chalcopyrite CuInSe2 [I-42d]; r²SCAN; volume per atom 25 Å3/atom [measured: volume = 24.26 Å³/atom (diffraction)]
Li2PbO2 [C2/c]; SevenNet-l3i5 (machine-learned potential) (remark: doubtful: it relaxed to a cell whose proportions differ from the given one's by over 8%); modulus of rigidity (Hill average) 10.56 GPa; isotropic Young's modulus in the Voigt–Reuss–Hill (VRH) scheme 28.77 GPa; Hill-averaged Poisson ratio 0.362; polycrystalline longitudinal sound velocity 2.944 km s⁻¹; polycrystalline transverse sound velocity 1.370 km s⁻¹; Debye temperature from elastic constants 186.5 K
L12 Fe3Pt [Pm-3m]; RPBE; magnetic moment 2.1 μ_B/atom [measured: saturation moment per atom = 2.24 μB (Cu3Au type, 0 K, ordered state)]
covellite CuS [P6$_3$/mmc, No. 194]; GGA-PBE; volume per atom 17 Å3/atom [measured: volume = 17.01 Å³/atom (diffraction)]
Au$_2$PdIn [P4/mmm, No. 123], biaxially strained by -1% in the (001) plane; GGA-PBEsol; unit-cell parameter a 4.032 Å; cell parameter along the c axis 4.178 Å; mass per unit volume 15.04 g cm⁻³; mean nearest-neighbour (NN) spacing 2.851 Å; shortest bond length from In to its first coordination sphere 2.851 Å; longest In–X distance (X = first-shell neighbor) 2.903 Å
VTaO$_4$ [R$\bar{3}$m, No. 166]; GGA-PBE; volume per atom 10 Å3/atom
NiPd [R$\bar{3}$m, No. 166]; GGA-PBEsol; volume per atom 13 Å3/atom
Sn$_7$ZnO$_8$ [Pmm2, No. 25]; r2SCAN+D3(BJ); hole effective mass (harmonic mean over directions) 2.320 m_0
Ca$_2$Ti$_2$MnO$_8$ [C2/m, No. 12], biaxially strained by +1% in the (001) plane; GGA-PBEsol; lowest zone-center optical phonon frequency (negative if imaginary) 85.67 cm-1
NaHSeO$_4$ [P2$_1$/c, No. 14]; GGA-PBE; volume per atom 14 Å3/atom [measured: volume = 13.01 Å³/atom (diffraction)]
cubic Ba2BiTaO6 [Fm-3m], +3% uniaxial strain along [111]; r²SCAN; theoretical energy band gap 2.8 eV [measured: Ba2BiTaO6 (R-3): band gap = 3.2 eV (film, 40 nm, optical absorption)]
TiBrCl [P4/nmm, No. 129]; PET-OMat-S (machine-learned potential); volume per atom 23 Å3/atom
spinel MgIn2O4 [Fd-3m]; GGA-PBEsol; lowest zone-center optical phonon frequency (negative if imaginary) 82.68 cm-1; direction-averaged optical dielectric constant 3.995; static refractive index n(0) averaged over directions 1.999; birefringence Δn (n$_e$ − n$_o$) 0.000
PbSi$_4$C$_3$Ge$_2$ [R3m, No. 160], at p = 4 GPa; r2SCAN+rVV10; DOS near E$_F$ (about ±0.2 eV) 0.148 states/eV per atom
MoS2, sheet, -1% biaxial strain in its plane; MACE-MPA-0+D3(BJ) (machine-learned potential); E$_{strained}$ − E$_{unstrained}$ 2.875 meV/atom; average in-plane stress (tensile positive) -1.541 N/m
AuI [P6$_3$mc, No. 186]; r²SCAN; volume per atom 34 Å3/atom [measured: AuI (P42/ncm): volume = 32.48 Å³/atom (diffraction)]